DFT results

Task: estimate the HISS result for PdZnTi4 in Cmmm.
Answer: theoretical bandgap 0.00 eV

Task: estimate the hybrid DFT (HSE06) result for NbVO5 in Ama2.
Answer: theoretical bandgap 3.56 eV

Task: estimate the DFT (PBEsol) result for MnNi5 in Cmmm (+1.12% shear strain between [100] and [010]).
Answer: theoretical bandgap 0.00 eV

Q: What does hybrid DFT (HSE06) give for MgBeGe2P4 in I-4?
A: The theoretical bandgap is 1.93 eV.

Q: What does r2SCAN+D4 give for Rb2LuInI6 in Fm-3m?
A: The theoretical bandgap is 2.69 eV.

Q: What does TM give for CuAgCl2 in P-4m2?
A: The theoretical bandgap is 0.34 eV.

Q: What does PBEsol+D3(BJ) give for CdBeSSe in Pmn21 (+2.4% biaxial strain in the (001) plane, other dimensions held)?
A: The theoretical bandgap is 1.73 eV.

Task: estimate the LAK result for AgS2 in Pa-3.
Answer: theoretical bandgap 0.00 eV

Q: What does TASK give for tellurium(IV) oxide in Fdd2 (+3% biaxial strain in the (001) plane, other dimensions held)?
A: The theoretical bandgap is 4.04 eV.
In experiments on unstrained TeO2 (amorphous), the optical gap is 3.44 eV.

Task: estimate the PBEsol0 result for LiBaAs in P-6m2.
Answer: theoretical bandgap 1.88 eV

Q: What does DFT (r2SCAN) give for SnPt2AlSr in I-4m2?
A: The theoretical bandgap is 0.00 eV.

Task: estimate the r2SCANh result for ZnCd3RbPAs2 in Pmm2 (on the lattice of RbMg3ZnPAs2).
Answer: theoretical bandgap 1.03 eV

Task: estimate the evGW0@PBEsol result for RbCl2 in I4/mmm.
Answer: theoretical bandgap 6.45 eV

Task: estimate the DFT (PBEsol) result for Ga2In3As5 in I-4m2.
Answer: theoretical bandgap 0.00 eV

Q: What does DFT (PBEsol) give for Cd2SeTe in R3m (-1% uniaxial strain along [0001])?
A: The theoretical bandgap is 0.16 eV.

Task: estimate the TPSSh result for Tl3SbSe3 in R3m (on the lattice of Tl3AsSe3).
Answer: theoretical bandgap 1.07 eV

Task: estimate the HISS result for AlNiTi in P63/mmc.
Answer: theoretical bandgap 0.00 eV

Task: estimate the HSE12s result for AgLa5 in P4/mmm (+1% biaxial strain in the (110) plane).
Answer: theoretical bandgap 0.00 eV

Task: estimate the hybrid DFT (HSE06) result for B2 CuPd (at 16 GPa).
Answer: theoretical bandgap 0.00 eV
In experiments on CuPd (Pm-3m) at ambient pressure, the band gap is 0 eV (metallic, no gap).

Task: estimate the MN12-SX result for silicon monotelluride in Cmc21 (-2% biaxial strain in the (010) plane).
Answer: theoretical bandgap 1.10 eV
In the lab, unstrained SiTe (amorphous) shows an optical gap of 1.24 eV (mobility edge to mobility edge transition, pump-probe reflectivity).

Q: What does hybrid DFT (HSE06) give for Sn5GeSiC in Pm?
A: The theoretical bandgap is 0.00 eV.

Q: What does hybrid DFT (HSE06) give for Sn4SiGe3 in Pmm2 (+6.75% shear strain between [001] and [100])?
A: The theoretical bandgap is 0.00 eV.

Task: estimate the hybrid DFT (HSE06) result for GaInZnSe2STe in P1.
Answer: theoretical bandgap 2.07 eV

Task: estimate the PBEsol+DMFT result for W3Nb in Pm-3n.
Answer: theoretical bandgap 0.00 eV